Task: estimate the an optimally tuned hybrid with spin-orbit coupling result for LiNbO3-type lithium tantalate (r²SCAN-relaxed geometry).
Answer: calculated bandgap 5.94 eV
Experiment gives it a band gap of 4.8 eV (powder, UV-vis diffuse reflectance).

Q: What does AM05 give for NaB3O5 (P21/c)?
A: The cell parameter a is 9.207 angstrom, the lattice parameter b is 11.081 angstrom, the c lattice constant is 12.187 angstrom and the lattice angle β is 91.10 degrees.